Q: What does r²SCAN+rVV10 give for Y₅ZrBi₆ (space group No. 12)?
A: The mean atomic volume is 30.2 Å^3/atom.

Task: estimate the r²SCAN result for Zr₅Ir₆Zn (space group No. 71).
Answer: mean atomic volume 17.0 Å^3/atom

Q: What does r²SCAN+rVV10 give for BiCmTe₃ (space group No. 160)?
A: The mean atomic volume is 35.4 Å^3/atom.

Q: What does r²SCAN+rVV10 give for Ba₂CaIn₂As₄ (space group No. 12)?
A: The mean atomic volume is 28.7 Å^3/atom.

Task: estimate the r²SCAN+U result for CoAm2O4 (space group P-1).
Answer: mean atomic volume 13.1 Å^3/atom

Q: What does r²SCAN give for MnSc₃S₆ (space group No. 146)?
A: The mean atomic volume is 20.4 Å^3/atom.

Task: estimate the r²SCAN+rVV10 result for CdIn₂Te₃Se (space group No. 1).
Answer: mean atomic volume 33.6 Å^3/atom

Q: What does r²SCAN give for Hf₂Fe₂Ge₂C (space group No. 12)?
A: The mean atomic volume is 14.4 Å^3/atom.

Q: What does r²SCAN give for RhPt₂Zn₈ (space group No. 71)?
A: The mean atomic volume is 14.4 Å^3/atom.

Task: estimate the r²SCAN result for MnPd12Bi3 (space group P4/mmm).
Answer: mean atomic volume 16.6 Å^3/atom

Task: estimate the r²SCAN+rVV10 result for C₁₅H₁₁BrN₂O (space group No. 2).
Answer: mean atomic volume 10.5 Å^3/atom

Task: estimate the r²SCAN result for LaNi₂PN (space group No. 63).
Answer: mean atomic volume 13.7 Å^3/atom

Task: estimate the r²SCAN result for La₅IrIn₂ (space group No. 55).
Answer: mean atomic volume 32.4 Å^3/atom

Task: estimate the r²SCAN+U result for Ce₂SiO₄Se (space group No. 57).
Answer: mean atomic volume 15.9 Å^3/atom
Experiment gives it a volume of 15.59 Å³/atom (153 K, diffraction).

Q: What does r²SCAN+U+rVV10 give for KPbCuBr₅ (space group No. 15)?
A: The mean atomic volume is 34.1 Å^3/atom.

Task: estimate the r²SCAN result for RhPdZn₄ (space group No. 12).
Answer: mean atomic volume 13.7 Å^3/atom